Calculated properties

formula & space group & case & functional & remark & result & measured \\
\hline
RuTe$_{2}$ & Pa$\bar{3}$, no. 205 & - & PBE & - & lattice parameter a 6.464 Å; mass per unit volume 8.760 g/cm3; average distance from each atom to its closest neighbor 2.675 Å & a = 6.37 Å (C2 (pyrite type), diffraction), density = 9.066 g/cm³ (pyrite) \\
PtTe$_{2}$ & - & freestanding sheet & LDA & - & ionization potential (IP) 4.93 eV & - \\
LaAu2 & Imma & - & r2SCAN & - & average DOS within approximately ±0.2 eV of the Fermi level 0.752 states/eV per atom & - \\
MgCu4Sn & F-43m & -2% uniaxial strain along [110] & PET-OMat-S (machine-learned potential) & - & energy relative to the unstrained structure 2.680 meV/atom; uniaxial stress σ (positive in tension) -3.008 GPa & - \\
HfZrGe2O8 & I-4 & +3% biaxial strain in the (100) plane, other dimensions held & PBE & - & directional harmonic mean hole mass ⟨1/m$_{h}$*⟩⁻¹ 1.429 m0; energy relative to the unstrained structure 24.26 meV/atom; average of the two in-plane principal stresses (tension taken as positive) 11.68 GPa & - \\
SnGe5N8 & R-3m & +1% uniaxial strain along [1-100] & PBE & doubtful & directional harmonic mean hole mass ⟨1/m$_{h}$*⟩⁻¹ 0.826 m0 & - \\
LaAgOTe & P3m1 & - & MACE-MPA-0 (machine-learned potential) & - & elastic stiffness c11 66.98 GPa; elastic stiffness c12 65.35 GPa; elastic stiffness c13 30.14 GPa; elastic stiffness c33 91.16 GPa; elastic stiffness c44 -28.72 GPa & - \\
AgCs$_{3}$S & P6$_{3}$/mmc, no. 194 & - & SevenNet-l3i5 (machine-learned potential) & doubtful: it relaxed to a cell whose proportions differ from the given one's by over 8% & E$_{f}$ -0.46 eV atom⁻¹ & - \\
PtSnSe$_{4}$ & - & freestanding sheet & HSEsol & - & ionization potential (IP) 6.08 eV & - \\
rock-salt AlAs & Fm-3m & - & LDA & - & mass per unit volume 4.752 g/cm3; average distance from each atom to its closest neighbor 2.611 Å; lattice parameter a 5.222 Å; shortest Al nearest-neighbor distance 2.611 Å & AlAs (phase not stated): density = 3760 kg/m³, or 3.76 g/cm³ (4 K) \\
SnGeSeTe & - & sheet, +1.6% uniaxial strain along a shortest lattice vector & rev-vdW-DF2 & - & energy relative to the unstrained structure 0.848 meV/atom; uniaxial stress as force per unit width (positive for tension) 0.736 N/m & - \\
RuHfN$_{2}$ & P4/mmm, no. 123 & - & PBEsol & - & average DOS within approximately ±0.2 eV of the Fermi level 0.708 states/eV per atom; mean magnitude of the group velocity on the Fermi surface 3.275 10⁵ m/s; spin polarisation near the Fermi level -26.01 %; modulus of rigidity (Hill average) 86.64 GPa; E$_{VRH}$ 237.5 GPa; elastic stiffness c11 438.9 GPa & - \\
ordered Ge$_{0.75}$Si$_{0.25}$ & P$\bar{6}$m2, no. 187 & uniaxially strained by +1% along [0001] & Tersoff (force field) & without LO-TO splitting & highest-frequency Γ mode without LO–TO splitting 489 cm⁻¹ & - \\
PtSnS$_{2}$Se$_{2}$ & P2/m, no. 10 & - & r2SCAN & - & conduction-band effective mass 0.66 m0 & - \\
ordered Sc$_{0.5}$In$_{0.5}$N & Cmmm, no. 65 & - & PBEsol & - & directional harmonic mean hole mass ⟨1/m$_{h}$*⟩⁻¹ 0.474 m0 & - \\
FeCrO$_{3}$ & R$\bar{3}$, no. 148 & uniaxially strained by -2.4% along [0001] & rigid-ion Morse (force field) & - & energy relative to the unstrained structure 4.402 meV/atom; uniaxial stress σ (positive in tension) -5.968 GPa & - \\
NbSe2F & Amm2 & at 6 GPa & MACE-MPA-0 (machine-learned potential) & - & mean atomic volume 24.4 Å³/atom & - \\
Rb$_{4}$Si$_{2}$GeCS$_{2}$ & Cm, no. 8 & uniaxial [100] strain of +2.4%, laterally clamped & PBEsol+D3(BJ) & - & conduction-band effective mass 0.60 m0 & - \\
KCuH3 & I4/mcm & -2.4% uniaxial strain along [110] & PET-OMat-S+D3(BJ) (machine-learned potential) & - & energy relative to the unstrained structure 0.359 meV/atom; uniaxial stress σ (positive in tension) -0.417 GPa & - \\
Mn3Fe3GaGe & P4mm & +2.25% biaxial strain in the (001) plane & PBE & - & lattice parameter a 3.707 Å; cell parameter along the c axis 7.132 Å; mass per unit volume 8.043 g/cm3; average distance from each atom to its closest neighbor 2.559 Å; shortest Mn nearest-neighbour distance 2.563 Å; d$_{max}$ from Mn to its first coordination shell 2.621 Å & - \\
Bi3V3N8 & Pm & -1.2% uniaxial strain along [100] & PBE & - & lattice parameter a 7.934 Å; unit cell dimension b 3.331 Å; cell parameter along the c axis 9.244 Å; mass per unit volume 6.107 g/cm3; average distance from each atom to its closest neighbor 1.920 Å; shortest Bi nearest-neighbour distance 2.205 Å & - \\
PtSi & P6$_{3}$mc, no. 186 & - & r2SCAN & - & average DOS within approximately ±0.2 eV of the Fermi level 0.303 states/eV per atom; mean magnitude of the group velocity on the Fermi surface 9.796 10⁵ m/s & - \\
SnTi$_{2}$PbO$_{6}$ & P4/mmm, no. 123 & - & WC & doubtful & conduction-band effective mass 0.63 m0 & - \\
chalcostibite-type CuSbSe$_{2}$ & - & - & PBE+D3(BJ) & - & mean atomic volume 23.0 Å³/atom & - \\
defect chalcopyrite In$_{2}$ZnTe$_{4}$ & - & biaxially strained by +1% in the (001) plane & revPBE & - & theoretical minimum direct energy gap 1.097 eV & unstrained In2ZnTe4 (I-4): smallest direct gap = 1.87 eV (reflectivity) \\
SbNbAs2I2 & P-6m2 & - & LDA & doubtful: it includes the strain energy of another functional's geometry & E$_{f}$ -0.19 eV atom⁻¹ & - \\
HgNO3 & R3m & - & r2SCAN & - & mean atomic volume 13.8 Å³/atom & HgNO3 (P21): volume = 15.12 Å³/atom (diffraction) \\
Al2BN3 & P63mc & at 12 GPa & r2SCAN & - & conduction-band effective mass 0.50 m0 & - \\
CoMnC$_{2}$O$_{6}$ & R$\bar{3}$, no. 148 & - & PET-OMat-S (machine-learned potential) & - & mean atomic volume 10.2 Å³/atom & - \\
GaZnAlO4 & R3m & on the lattice of ScZnAlO4 & PET-MAD-S 1.6 (machine-learned potential) & - & lowest optical phonon frequency at Γ (imaginary shown as negative) 101.2 cm⁻¹ & - \\
NaGaTe2 & I4/mcm, no. 140 & on the lattice of NaInTe2 & PET-OMAD-S+D3(BJ) (machine-learned potential) & - & B$_{0}$ 20 GPa & - \\
AuBr & P4$_{2}$/ncm, no. 138 & biaxially strained by -0.8% in the (001) plane & PBE+D3(BJ) & - & out-of-plane strain ε$_{⊥}$ for the (001) orientation 1.066 % & - \\